DFT results

Calculations on Ti₈CoNi₃ in #12 with r2SCAN meta-GGA yield a unit-cell parameter a of 8.452 Å, a b-axis length of 8.447 Å, a lattice parameter c of 5.266 Å and a lattice angle β of the conventional cell of 113.7 °. With r2SCAN+SOC, we obtain for the (100) TiRuSi surface in #62 (12.1 Å thick) an electron work function of 4.6 eV. Calculations on Sr₂CaPbSe₄ in #10 with r2SCAN meta-GGA yield a unit-cell parameter a of 7.549 Å, a b-axis length of 4.364 Å and a lattice parameter c of 7.585 Å. With r2SCAN+SOC, we obtain for the (110) Mg₄La₅Al surface in #123 (10.9 Å thick) a theoretical bandgap energy of 0.0 eV. With HSEsol, we obtain for Mo substituting for Ga in rhombohedral LaGaO3 in R-3c (1 in 8) (remark: doubtful) a theoretical widest band gap in the vicinity of the Fermi level of 3.011 eV. In the lab, undoped LaGaO3 (Pnma) shows a band gap of 4.4 eV. Calculations on Ge substituting for Sb in USbBi in P4/nmm (1 in 8) with DFT (PBEsol) yield a unit-cell parameter a of 4.342 Å, a lattice parameter c of 8.568 Å, an avg. dopant–NN distance (5 neighbors) of 3.064 Å and a relative change in mean atomic volume of -1.282 %. With r2SCAN-L, we obtain for the (001) Co₅Se₈ surface in #216 (14.5 Å thick) a density of electronic states g(E) within roughly 0.2 eV on either side of the Fermi level of 0.574 states/eV per atom. With r2SCAN meta-GGA, we obtain for the (001) Ca₂W₂N₅ surface in #12 (17.1 Å thick) a nearest-neighbor distance averaged over all atoms of 1.979 Å, a film thickness t from the outermost nuclear positions of 15.97 Å and a minimum atomic pair distance r_min of 1.763 Å. With HSE06 hybrid DFT, we obtain for the (010) Sc₆Sb₅Te surface in #12 (12.3 Å thick) (remark: doubtful: it includes the strain energy of another functional's geometry) a surface energy σ of 1.2 J m-2. With PET-MAD-S 1.6 (machine-learned potential), we obtain for MgHgF₂ in #166 a volume of 17 Å³ per atom. Calculations on the (100) Ti₈Ir₂Ga surface in #12 (11.3 Å thick) with r2SCAN meta-GGA yield an electron work function of 4.0 eV. With r2SCAN meta-GGA, we obtain for C14 Laves phase Na₂Ba in #194 a density of electronic states g(E) within roughly 0.4 eV on either side of the Fermi level of 0.797 states/eV per atom. With r2SCAN meta-GGA, we obtain for the (10-10) NbMnAs surface in #189 (5.6 Å thick) (remark: not the ground state) an electron work function of 4.0 eV. Calculations on a neutral vacant C site (Va_C) (site 4 of 6) in VSiC₂ in #156 (48-atom supercell) with r2SCAN meta-GGA yield an average outward displacement of the defect's nearest neighbors of -0.193 Å and a greatest distance moved by any host atom of 0.481 Å. Calculations on a Cl dopant on a Se site (ClSe) in Pb₄SSeTe₂ in #166 (sublattice concentration 1/4) with HSE06 hybrid DFT (remark: doubtful) yield a substitution energy of 0.1 eV. Calculations on a neutral vacant Cl site (VCl) in Li₂TlBiCl₆ in #148 (30-atom supercell) with DFT (PBEsol) yield a net μ_spin per cell of 1 Bohr magnetons and a largest on-site spin moment of 0.341 Bohr magnetons. Calculations on the (010) Y₆RuRh₅ surface in #65 (7.2 Å thick) with SOGGA (remark: doubtful: it includes the strain energy of another functional's geometry) yield a surface energy σ of 1.6 J m-2. Calculations on a C dopant on a Ga site (CGa) (5-fold site) in Ga₂GeO₅ in #58 (sublattice concentration 1/8) with PBEsol+D3 (remark: doubtful) yield a net μ_spin per cell of 0.500 Bohr magnetons and a largest on-site spin moment of 0.244 Bohr magnetons. With HSE06 hybrid DFT, we obtain for the (100) facet of rubidium tetrachlorochromate(II) in #139 (12.4 Å thick) (remark: doubtful: it includes the strain energy of another functional's geometry) a surface energy σ of 0.1 J m-2. Calculations on Hf₂VSe₃Te₃ in #8 with HSE06+D3(BJ) yield a theoretical bandgap energy of 0.0 eV. Calculations on the (010) Zr₂NiS₄ surface in #8 (3.6 Å thick) with HSE06 hybrid DFT yield an electron affinity χ of 4.2 eV. With HSE06 hybrid DFT, we obtain for the (100) MnFeCoNi surface in #119 (6.9 Å thick) a density of electronic states g(E) within roughly 0.2 eV on either side of the Fermi level of 0.259 states/eV per atom, a spin polarization near the Fermi level of -21.14 % and a largest on-site spin moment of 4.149 Bohr magnetons. Calculations on Ag2GeS3 in Cm with PET-OMAD-S (machine-learned potential) yield a volume of 22 Å³ per atom. In experiments on Ag2GeS3 (Cmc21), the volume is 22.06 Å³/atom (diffraction). With r2SCAN meta-GGA, we obtain for the (100) Ta₄N₅ surface in #87 (3.4 Å thick) a surface energy σ of 2.1 J m-2. Calculations on MnGeCl₄ in #12 with r2SCAN+rVV10 yield a largest on-site spin moment of 4.564 Bohr magnetons. With DFT (PBEsol), we obtain for Cl substituting for N (site 1 of 2) in γ-Nb4N3 in I4/mmm (1 in 15) a density of electronic states g(E) within roughly 0.4 eV on either side of the Fermi level of 0.413 states/eV per atom. Calculations on In3Se4 in R-3m with r2SCAN meta-GGA yield a density of electronic states g(E) within roughly 0.4 eV on either side of the Fermi level of 0.170 states/eV per atom. Calculations on SrRh₆SiAs₃ in #187 with HSE06 hybrid DFT yield a density of electronic states g(E) within roughly 0.4 eV on either side of the Fermi level of 0.337 states/eV per atom. With DFT (PBEsol), we obtain for the (101) surface of BaMgAu in P4/nmm (4.0 Å film) (remark: doubtful) a density of electronic states g(E) within roughly 0.2 eV on either side of the Fermi level of 0.701 states/eV per atom. Calculations on Sc₃Ir₂Ni in #123 with LDA (VWN) yield a theoretical bandgap energy of 0.0 eV. With optB88-vdW, we obtain for a neutral Ge vacancy in Si4GeSn3 in Pmm2 (32-atom cell) a density of electronic states g(E) within roughly 0.4 eV on either side of the Fermi level of 0.213 states/eV per atom. With DFT (PBEsol), we obtain for FeP in C2/m a density of electronic states g(E) within roughly 0.4 eV on either side of the Fermi level of 0.641 states/eV per atom, a Hill shear modulus of 87.07 GPa, an aggregate Young's modulus Y (VRH) of 230.8 GPa, a Hill-averaged Poisson ratio of 0.325, a longitudinal sound velocity vl (polycrystalline) of 7.207 km/s and a vt (polycrystal) of 3.667 km/s.